DFT results

Compound & Symmetry & Functional & V/N [Å^3/atom] & experiment \\
\hline
ordered K$_{0.6}$Na$_{0.4}$I & Immm & r2SCAN+rVV10 & 38.9 & - \\
Li$_8$SiO$_6$ & Cm & HSE06 & 9.1 & Li8SiO6 (P63cm): volume 9.03 Å³/atom (diffraction) \\
PdCs$_2$Cl$_2$F$_2$ & Cmmm & r2SCAN+rVV10 & 27.1 & - \\
V$_2$Li$_{11}$O$_4$F$_9$ & R$\bar{3}$m & r2SCAN+U & 8.3 & - \\
PdBaNaH$_3$ & P6$_3$/mmc & r2SCAN & 16.1 & - \\
ullmannite-type NiSbSe & - & r2SCAN+rVV10 & 18.7 & volume 18.79 Å³/atom (diffraction) \\
CuZnGe & F-43m & r2SCAN & 15.5 & - \\
Sr$_2$Sb$_2$O$_2$S$_3$ & C2/c & r2SCAN+rVV10 & 22.0 & - \\
CdNa$_2$O$_2$ & I4/mmm & r2SCAN & 15.1 & - \\
Au2InGaS4 & P2/m & r2SCAN & 22.1 & - \\
SnZnNa$_2$Se$_4$ & I$\bar{4}$ & r2SCAN+rVV10 & 27.5 & - \\
ordered Rb$_{0.5}$K$_{0.5}$IBr$_2$ & P2/m & r2SCAN+rVV10 & 37.2 & - \\